DFT results

* SrCu3Si2 in P6/mmm: SevenNet-0 (machine-learned potential) B0 106 GPa
* Ti₂NbC₂ in No. 15: PET-OMat-S (machine-learned potential) B0 171 GPa
* Ni₅Sn in No. 12: PET-OMat-S (machine-learned potential) B0 177 GPa
* Zr₂WAu in No. 225: EAM (force field) B0 156 GPa
* PbSn₃Te₄ in No. 65: MACE-MPA-0 (machine-learned potential) B0 38 GPa
* SrIn₂H₂ in No. 164: HSEsol B0 42 GPa
* V2Rh3 in Immm: DFT-PBEsol B0 260 GPa
* TiCo₄Ag₃ in No. 139: EAM (force field) B0 150 GPa
* Ba₂MgS₃ in No. 71: DFT-PBEsol B0 49 GPa
* CdTe (cadmium telluride), external pressure of 2 GPa: DFT-PBEsol B0 51 GPa; vs lab value: CdTe (F-43m) at ambient pressure: bulk modulus 42.4 GPa
* LaAu₂Ga₂ in No. 139: SOGGA B0 106 GPa
* In3AlAs2Bi2 in Fmm2: PET-OMAD-S (machine-learned potential) B0 45 GPa